| Compound | Symmetry | Case | Functional | Remark | Result | measured |
|---|---|---|---|---|---|---|
| FeMn7 | Fm-3m, no. 225 | - | MACE-MPA-0 (machine-learned potential) | without LO-TO splitting | highest zone-center phonon 110 cm-1 | - |
| GaAl4N2As3 | I-4m2 | - | GGA-PBEsol | - | lowest optical phonon at the zone centre (negative if imaginary) 61.38 cm⁻¹ | - |
| C7H7NO3S | P-1, no. 2 | under an applied pressure of 2 GPa | PBEsol+D3(BJ) | - | theoretical smallest direct gap 1.607 eV | - |
| PtCoBa2N | P4/mmm, no. 123 | lattice parameters set to Ca2CoPtN values | r²SCAN | - | elastic constant C13 121.8 GPa; elastic constant C33 421.4 GPa; elastic constant C44 40.84 GPa; Poisson's ratio (Hill average) 0.403; longitudinal speed of sound in a polycrystal 4.933 km/s; transverse speed of sound in a polycrystal 1.987 km/s | - |
| Sc4ZrAg | P4/mmm | +0.8% biaxial strain in the (001) plane | mBEEF | - | density of states within about 0.2 eV of the Fermi level 1.323 states/eV per atom | - |
| WSc6O12 | R-3, no. 148 | -1.2% (0001) biaxial strain | HSE | - | lattice constant a 9.145 Å; lattice constant c 8.817 Å; density 5.036 g/cm³; mean distance to the nearest neighbour 1.982 Å; shortest distance from O to its first shell of neighbours 1.912 Å; longest distance from O to its first shell of neighbours 2.199 Å | unstrained WSc6O12 (R-3): a = 9.326, c = 8.826 Å (diffraction) |
| Ti2Au2AlTl | P-4m2 | - | WC | - | theoretical smallest direct gap 0.495 eV | - |
| thiourea (CH4N2S) | Pnma | at 3 GPa | rVV10 | - | lowest optical phonon at the zone centre (negative if imaginary) 33.37 cm⁻¹ | - |
| TlPd5Sb | P4/mmm, no. 123 | - | HSE | - | theoretical band gap 0.00 eV | - |
| B5AlN4P2 | R3, no. 146 | (0001) in-plane biaxial strain of +1%, no out-of-plane cell relaxation | GFN1-xTB (tight binding) | - | hole mass (harmonic mean over directions) 0.626 m_e; energy relative to the unstrained cell 3.139 meV/atom; mean in-plane stress, positive in tension 5.347 GPa | - |
| Ge2ZnO3 | P21/m | - | r²SCAN+rVV10 | - | volume 14.2 Å³/atom | - |
| ScSbSe3 | P21/m, no. 11 | - | DFT-LDA | - | electron effective mass 0.72 m_e | - |